Benchmark for AgBiO3 (R-3)

Lattice constant c. Calculations give 15.96 Å with GGA-PBE, 15.35 Å with GGA-PBEsol and 15.79 Å with r²SCAN. In the lab it is 16.118 Å (neutron powder diffraction).

Lattice constant a. Calculations give 5.703 Å with GGA-PBEsol, 5.766 Å with GGA-PBE and 5.682 Å with r²SCAN. Measurements give 5.641 Å (ilmenite-type, 296 K, neutron powder diffraction).

Volume. Calculations give 15.35 Å³/atom with MACE-MPA-0 (machine-learned potential), 14.41 Å³/atom with r2SCAN+rVV10, 14.51 Å³/atom with r2SCAN+D4, 15.06 Å³/atom with HSE, 14.7 Å³/atom with r2SCANh, 14.41 Å³/atom with GGA-PBEsol, 15.21 Å³/atom with optB88-vdW, 15.38 Å³/atom with SevenNet-l3i5 (machine-learned potential), 15.43 Å³/atom with PET-OMat-S (machine-learned potential), 14.45 Å³/atom with PET-OMAD-S (machine-learned potential), 14.72 Å³/atom with r²SCAN, 15.1 Å³/atom with PBE+D3, 15.42 Å³/atom with PW91 and 15.35 Å³/atom with GGA-PBE. Measurements give 14.81 Å³/atom (diffraction).